Compound; Space group; System; measured; Theory; Remark; Electron affinity [eV]
HfSSe; -; neutral Hf vacancy in a sheet, 36-atom cell; -; DFT (PBE); doubtful; 6.05
SnGeSi; P3m1, no. 156; (11-20)-oriented surface, film thickness: 8.3 Å, termination: H; -; optB86b-vdW; -; 3.66
hexagonal lithium peroxide; -; (11-20)-oriented surface, 7.9 Å thick film; -; PBEsol+D3; -; 2.69
aluminum tantalate (AlTaO4); Pbcn, no. 60; (010)-oriented surface, 16.9 Å thick film; -; r2SCAN meta-GGA; -; 3.55
RbC2N3; Pbcm; (010) surface, 9.8 Å film; -; HSE06@PBE; -; 1.39
ZrSn2Se5S; -; sheet; -; DFT (PBEsol); -; 5.58
BaClBr; P4/nmm, no. 129; (100)-oriented surface, 12.3 Å thick film; -; DFT (PBE); -; 2.51
LaNbO4; I41/a; (001) surface, 11.7 Å film; -; DFT (PBE); -; 3.01
Sb2SeTe2; R3m; sheet, 2 layers; -; r2SCAN+rVV10; doubtful; 3.99
ordered Hf0.75Zr0.25Se2; C2/m, no. 12; two-dimensional crystal, 1-layer-thick film; -; r2SCAN+D3(BJ); -; 5.00
Sc2TiSiO7; Cm, no. 8; (010)-oriented surface, 4.3 Å thick film; -; HSE06 hybrid DFT; -; 1.51
1T-SnSSe; -; two-dimensional crystal, 2-layer stack; -; r2SCAN+rVV10; doubtful; 5.11
scheelite-type yttrium orthovanadate; -; (001)-oriented surface, 5.7 Å thick film; -; DFT (PBE); -; 4.24
CaV2O6; C2/m; (110) surface, 13.8 Å film; -; DFT (PBE); -; 4.76
BiSb3S2Te4; Cm; (010) surface, 6.3 Å film; -; HSE03; doubtful: the cells may differ in a second way, such as a distortion that only some of them made, so their differences needn't come from the stated change; 4.44
PbSb2O6-type strontium metaantimonate; P-31m, no. 162; (10-11)-oriented surface, 10.5 Å thick film; -; HSE06@PBE; -; 4.37
InAlO3; C2/m; (100) surface, 18.9 Å film; -; PBE+D3(BJ); -; 3.99
rock-salt SrSe; Fm-3m; (110) surface, 13.2 Å film; SrSe (Fm-3m): electron affinity = 1.77 eV (temperature dependence of conductivity and thermionic emission); rev-vdW-DF2; -; 2.59
calcium magnesium silicide (CaMgSi); -; slab model of the (010) surface, with a thickness of about 9 Å; -; r2SCAN+rVV10; -; 2.98
InSb3Se2Te4; Pm, no. 6; two-dimensional crystal, 2-layer stack; -; PBE+D3(BJ); doubtful; 4.46
2H-Si0.5Ge0.5; -; (11-20)-oriented surface, film thickness: 11.9 Å, termination: H; -; r2SCAN meta-GGA; -; 3.24
3R-MoSe2; R3m; sheet, 5 layers; -; revTPSS; doubtful; 4.01
ordered W0.5Mo0.5O3; Pm, no. 6; two-dimensional crystal, 1-layer-thick film; -; DFT-LDA; doubtful; 7.91
2H-silicon carbide; -; (10-10)-oriented surface, film thickness: 21.4 Å, termination: H; -; DFT-LDA; -; 2.73